When monoclinic Na2SnO3 (sodium tin oxide) (C2/c, no. 15) is calculated with HSE06, the calculated smallest valence-to-conduction band separation at the same k-point is 4.43 eV and the calculated band gap with SOC is 4.39 eV. Experiment gives it a band gap of 4.2 eV (powder, diffuse reflectance at room temperature).
We ran r2SCAN hyperfine tensors in a cluster-correlation expansion on the SV⁰ defect in cubic SiC with one Ge atom in a back position and isotopic abundances of 1.1% for ¹³C and 0.56% for ²⁹Si and found that its inhomogeneous spin coherence time is 3.51 µs and its spin–spin relaxation time T2 (Hahn echo) is 2.81 ms.
We ran PBEsol on the silicon (111) surface strained by −1.7% with bromine on two-thirds of its sites and hydrogen on the rest and found that its grafting energy E_graft is -0.464 eV per site.
When tetragonal GdRuSi (gadolinium ruthenium silicide) (P4/nmm, no. 129) is calculated with r2SCAN, the net spin moment is 2.57 Bohr magnetons per atom. As measured, it has a saturation moment per atom of 2.3 μB (CeFeSi type, 4 K, approximate, field-oriented free powder, magnetometry).